DFT results

PET-OMat-S (machine-learned potential) run on C₃GeSi₇Sn in #8 finished: formation energy = 0.37 eV atom⁻¹
DFT (PBEsol) run on BeTe₄Zn₃ in #121 finished: formation energy = -0.38 eV atom⁻¹
DFT (PBEsol) run on In2SnMoO8 in Cmmm finished: formation energy = -1.75 eV atom⁻¹
MACE-MPA-0 (machine-learned potential) run on GaS₂Tl in #23 finished: formation energy = -0.33 eV atom⁻¹
DFT (r2SCAN) run on N₂Pt in #205 (remark: doubtful: two programs disagree under PBEsol) finished: formation energy = 0.31 eV atom⁻¹
rMS-RPBEl run on Cr₆PdRu in #200 (remark: doubtful: it includes the strain energy of another functional's geometry) finished: formation energy = 0.26 eV atom⁻¹
DFT (PBEsol) run on hexagonal PdTe finished: formation energy = -0.38 eV atom⁻¹; vs observed: formation enthalpy = -39 kJ/mol (298 K)
hybrid DFT (HSE06) run on Ag₃CuP₄Se₄ in #6 (remark: doubtful: it includes the strain energy of another functional's geometry) finished: formation energy = -0.12 eV atom⁻¹
PET-OMAD-S (machine-learned potential) run on In9GaSn2 in Pmmm (remark: doubtful: it relaxed to a cell whose proportions differ from the given one's by over 8%) finished: formation energy = 0.01 eV atom⁻¹
DFT (PBEsol) run on Mg₂Se₄Si in #227 finished: formation energy = -0.78 eV atom⁻¹
DFT (r2SCAN) run on Cd₂HgSSe₂ in #156 finished: formation energy = -0.60 eV atom⁻¹
DFT-LDA run on wurtzite InSb finished: formation energy = -0.08 eV atom⁻¹; vs observed: InSb (F-43m): formation enthalpy = -30.5 kJ/mol
AM05 run on CGe₂Si₇ in #44 finished: formation energy = 0.22 eV atom⁻¹
hybrid DFT (HSE06) run on Ta4AuC3 in P63/mmc finished: formation energy = -0.65 eV atom⁻¹
PET-OMat-S (machine-learned potential) run on Pt₅RhTa₆ in #71 finished: formation energy = -0.63 eV atom⁻¹
DFT (r2SCAN) run on ZrV4IrGa2 in I4/mmm finished: formation energy = -0.19 eV atom⁻¹
DFT (PBEsol) run on BaMgO₈Ru₂ in #82 finished: formation energy = -1.42 eV atom⁻¹
hybrid DFT (HSE06) run on AlPd₄ZnZr₂ in #164 (remark: doubtful: it includes the strain energy of another functional's geometry) finished: formation energy = -0.88 eV atom⁻¹
hybrid DFT (HSE06) run on O₈Ti₃W in #71 (remark: doubtful: it includes the strain energy of another functional's geometry) finished: formation energy = -2.81 eV atom⁻¹
DFT (PBEsol) run on Cs₂O₃S in #164 finished: formation energy = -1.81 eV atom⁻¹; vs observed: Cs2O3S (phase not stated): formation enthalpy = -1134.7 kJ/mol (single crystal, 298 K)
DFT (PBEsol) run on Ag2GeSiS4 in Pmn21 finished: formation energy = -0.36 eV atom⁻¹
mBEEF run on NaLiTa2S4 in P-3m1 (remark: doubtful: it includes the strain energy of another functional's geometry) finished: formation energy = -1.28 eV atom⁻¹
MS-B86bl run on Al₂CTa₃ in #213 (remark: doubtful: it includes the strain energy of another functional's geometry) finished: formation energy = -0.45 eV atom⁻¹
r2SCAN+D3(BJ)-ATM run on As₂La₈S₃Sb₃ in #12 finished: formation energy = -1.94 eV atom⁻¹